First-principles data

HSE06@PBE gives ordered Cd0.5Zn0.5S(11-20) in R3m (3.9-Å-thick slab) an E_vac − E_CBM of 3.36 eV.
RPBE+D3(BJ) gives a nanosheet of ordered Sb2Se0.5Te2.5 in Cm (1L) (remark: doubtful) an E_vac − E_CBM of 4.27 eV.
RPBE gives cubic ZnS(110) (17.1-Å-thick slab) an E_vac − E_CBM of 3.44 eV. In experiments on the (110) surface of ZnS (F-43m), the electron affinity is 3.8 eV ((110) face, photoemission ionisation energy minus band gap).
WC predicts that ordered Cd0.5Zn0.5Te(11-20) in P3m1 (9.0-Å-thick slab) has an E_vac − E_CBM of 3.63 eV.
PBE+D3(BJ) gives a sheet of InS in R3m (2 layers) an E_vac − E_CBM of 4.74 eV.
HSE06@PBE predicts that BaCdSbF(100) in P4/nmm (4.6-Å-thick slab) has an E_vac − E_CBM of 2.66 eV.
HSE06 hybrid DFT gives YbH2(110) in Pnma (4.4-Å-thick slab) (remark: 4f levels left out) an E_vac − E_CBM of 1.29 eV.
DFT-LDA gives HgTe(10-10) in P3221 (11.0-Å-thick slab) an E_vac − E_CBM of 4.34 eV. Experiment gives HgTe (F-43m) an electron affinity of 5.5 eV.
DFT-LDA predicts that Na3BiO4(100) in I-42m (13.1-Å-thick slab) has an E_vac − E_CBM of 5.08 eV.
HSE06@PBE predicts that a nanosheet of ordered InSe0.5S0.5 in R3m (3 ML) (remark: doubtful) has an E_vac − E_CBM of 4.86 eV.
PBEsol+D3(BJ) gives 4H-SiC(10-10) (10.7-Å-thick slab passivated with hydrogen) an E_vac − E_CBM of 2.50 eV.
HSE06@PBE gives GaAl2P3(11-20) in P3m1 (3.9-Å-thick slab) an E_vac − E_CBM of 3.47 eV.